Benchmark for C12H16Br2CuN4O2 (P-1)

Volume
- calculated, r²SCAN+rVV10: 10.05 Å³/atom
- experiment: 10.48 Å³/atom (130 K, diffraction)